DFT results

1. Mg₁₀Si₃O₁₄(OH)₄ [Pnn2, No. 34]: r2SCAN+D4 bulk modulus 155 GPa [expt.: Mg10Si3O14(OH)4 (superhydrous phase B, Pnnm): bulk modulus = 142.6 GPa (300 K, pressure derivative 5.8, quartz pressure standard, diamond anvil cell compression)]
2. Ca₂N [R3̄m, No. 166]: PBE0, Reuss's bound, as under hydrostatic pressure bulk modulus 34 GPa [expt.: bulk modulus = 48.9 GPa (powder, synchrotron XRD in a diamond anvil cell without pressure medium)]
3. NaCl-type SrSe: PBE+D3 bulk modulus 45 GPa [expt.: bulk modulus = 45 GPa (powder, high-pressure X-ray diffraction)]
4. EuIrGe₃ [I4mm, No. 107]: BLYP bulk modulus 73 GPa [expt.: bulk modulus = 101.4 GPa (powder, synchrotron XRD in neon)]
5. scheelite-type BaMoO₄: optB86b-vdW bulk modulus 64 GPa [expt.: bulk modulus = 56 GPa (scheelite, high-pressure synchrotron powder X-ray diffraction)]
6. YNi₂B₂C [I4/mmm, No. 139]: vdW-DF2 bulk modulus 155 GPa [expt.: bulk modulus = 180 GPa (body-centred tetragonal borocarbide, single crystal, resonant ultrasound spectroscopy)]
7. bct In: BEEF-vdW bulk modulus 30 GPa [expt.: bulk modulus = 39.3 GPa (298 K)]
8. rock-salt NaCl [Fm3̄m, No. 225]: optB88-vdW bulk modulus 27 GPa [expt.: bulk modulus = 24.3 GPa]